crystal  space group  system  theory  result  experiment
Ba2GeNAs(010) surface  P2_1/m, no. 11  4.2 Å film  PET-MAD-S 1.6 (machine-learned potential)  surface energy γ 0.38 J/m²  -
SrNiO3(10-10) surface  P6_3mc, no. 186  13.9 Å film  HSE06  calculated E_gap 3.15 eV  -
MnFe3Ni  I4mm, no. 107  -  SOGGA  magnetic moment per atom 1.69 μB per atom  -
La4PdPS2  P2/m, no. 10  -  HISS  bulk modulus K 77 GPa  -
Au8AgIn2(001) surface  Immm, no. 71  5.9 Å film  HSE06  calculated E_gap 0.00 eV  -
Po2Bi2S  R-3m, no. 166  two-dimensional structure, 1 layer  HSE06+D3  mean nearest-neighbour distance 3.039 Å; height difference Δz between the highest and lowest atoms 7.114 Å; length of lattice vector a 4.285 Å  -
Hf3Ti2In  Cmmm  -  r2SCAN+SOC  DOS within ~0.2 eV of E_F 1.108 states/eV per atom  -
Ta3NbC2N2(11-20) surface  P-6m2, no. 187  4.5 Å film  PBEsol  DOS within ~0.2 eV of E_F 0.763 states/eV per atom  -
cassiterite (SnO2)  -  -  HSE06  atomic volume 12.1 Å^3/atom  volume = 11.97 Å³/atom (diffraction)
Mo2Ir3Pt3  Pm, no. 6  -  OFR2  formation energy from the elements -0.23 eV atom⁻¹  -
Sr2AgCuAs2  P-6m2, no. 187  neutral V_As (next to 3 Cu), 24-atom cell  PBEsol  calculated electronic gap between occupied and empty levels 0.000 eV  -
rhombohedral LaGaO3  R-3c  Cd substituting for Ga, 1 in 6  r2SCAN+D3(BJ)-ATM  net spin magnetisation per cell 1 μB; maximum atom-resolved spin moment 0.132 μB  -
monoclinic double perovskite MgLa2HfO6  -  N_O (site 3 of 3), 4.17% N  SCAN+rVV10  net spin magnetisation per cell 1 μB; maximum atom-resolved spin moment 0.540 μB  -
Sn2GeSi  P21/m  (010) surface, 4.3 Å film, hydrogen-capped  WC  ionization potential (IP) 4.84 eV  -
Pt2B  P6_3/mmc, no. 194  Pd_Pt, 1 in 16  r2SCAN  length of lattice vector a 2.929 Å; c lattice constant 10.31 Å; mean dopant–neighbour distance over the 3 closest atoms 2.225 Å; relative change in volume per atom -0.177 %  -
In3AlP2Sb2  Pm, no. 6  Se_P (next to 1 Al and 3 In), 1 in 8  PET-OMAD-S (machine-learned potential)  energy of substitution -0.43 eV  -